Computed values

monoclinic C<sub>4</sub>H<sub>21</sub>NO<sub>6</sub> (P2<sub>1</sub>/m), at 0.5 GPa
functional: rVV10
calculated direct band gap: 4.404 eV

tetragonal Ga<sub>2</sub>Se<sub>2</sub>Te (I4<sub>1</sub>md)
functional: DFT-PBEsol
calculated direct band gap: 1.712 eV

monoclinic lutetium aluminum chloride (LuAlCl<sub>6</sub>) (C2)
functional: rev-vdW-DF2
calculated direct band gap: 4.589 eV

AlGaPbBr6 (R3), +1% uniaxial strain along [11-20]
functional: HSE06+D3(BJ)
calculated direct band gap: 3.604 eV

urea phase IV (CH<sub>4</sub>N<sub>2</sub>O), at 0.5 GPa
functional: HSE06+D3(BJ)
remark: doubtful: it relaxed to a cell whose proportions differ from the given one's by over 8%
calculated direct band gap: 7.174 eV
harmonic mean of the directional hole effective masses: 2.838 mₑ

monoclinic CaO<sub>3</sub>Sb (C2/m)
functional: DFT (LDA)
calculated direct band gap: 1.582 eV

rocksalt cadmium(II) sulfide (Fm-3m)
functional: TASK
calculated direct band gap: 3.331 eV
expt.: CdS (P63mc): band gap = 2.42 eV

monoclinic magnesium tantalum oxide (Mg<sub>2</sub>Ta<sub>2</sub>O<sub>7</sub>) (C2/m), lattice parameters set to Mg<sub>2</sub>V<sub>2</sub>O<sub>7</sub> values
functional: AK13
calculated direct band gap: 4.062 eV

monoclinic LuMg<sub>3</sub>N<sub>3</sub>O<sub>3</sub>Y<sub>2</sub> (C2/m), lattice parameters set to Mg<sub>3</sub>LuSc<sub>2</sub>N<sub>3</sub>O<sub>3</sub> values
functional: DFT-PBEsol
calculated direct band gap: 0.455 eV

tetragonal silver aluminum titanium selenide (AgAlTiSe<sub>4</sub>) (I-4), lattice parameters set to AgAlSnSe<sub>4</sub> values
functional: DFT-HSE06
calculated direct band gap: 2.350 eV
harmonic mean of the directional hole effective masses: 1.116 mₑ

rhombohedral Ga<sub>2</sub>MgO<sub>6</sub>Si (R3)
functional: HLE17
calculated direct band gap: 4.521 eV

monoclinic Bi<sub>3</sub>CuNa<sub>2</sub>S<sub>8</sub>Zr (C2/m)
functional: DFT-r2SCAN
calculated direct band gap: 1.494 eV

hexagonal lanthanum copper zirconium sulfide (La<sub>3</sub>CuZrS<sub>7</sub>) (P6<sub>3</sub>)
functional: optPBE-vdW
calculated direct band gap: 2.043 eV

orthorhombic ZnGeO<sub>3</sub> (zinc metagermanate) (Amm2)
functional: DFT-PBEsol
remark: doubtful
calculated direct band gap: 1.329 eV

In2Al2B3N7 (Imm2)
functional: DFT-HSE06
calculated direct band gap: 2.865 eV

orthorhombic PF<sub>3</sub> (phosphorus(III) fluoride) (Ama2)
functional: evGW0@PBEsol
calculated direct band gap: 10.68 eV
median energy of optical excitations: 17.54 eV

monoclinic Ca<sub>4</sub>O<sub>5</sub>S<sub>3</sub>Sn<sub>2</sub> (Pm)
functional: DFT-PBEsol
calculated direct band gap: 0.783 eV

cubic Ba<sub>2</sub>LaO<sub>6</sub>Sb (Fm-3m)
functional: DFT-HSE06
calculated direct band gap: 5.902 eV

monoclinic Mg<sub>8</sub>Se<sub>16</sub>Si<sub>3</sub>Ti (Pm)
functional: DFT-HSE06
calculated direct band gap: 2.735 eV

monoclinic yttrium oxide (YO<sub>2</sub>) (C2/m)
functional: HSE12s
calculated direct band gap: 6.333 eV
median energy of optical excitations: 12.13 eV

triclinic C<sub>14</sub>H<sub>14</sub>N<sub>4</sub>O<sub>4</sub> (P-1), biaxial ε<sub>∥</sub> = +1.5%, (001) plane
functional: r2SCAN+rVV10
calculated direct band gap: 1.911 eV

hexagonal La2O3 (P-3m1)
functional: WC
calculated direct band gap: 3.895 eV
expt.: La2O3 (C-form, Ia-3): optical gap = 5.6 eV (film, onset of strong absorption, UV absorption edge)

rhombohedral calcium bismuth iodide (Ca<sub>2</sub>BiI) (R-3m), lattice parameters set to Sr<sub>2</sub>BiI values
functional: GW (G₀W₀@HSE06)
calculated direct band gap: 2.014 eV

monoclinic Ag<sub>2</sub>BaGeSSe<sub>3</sub> (Cm), biaxial ε<sub>∥</sub> = +0.75%, (010) plane
functional: DFT-r2SCAN
calculated direct band gap: 1.036 eV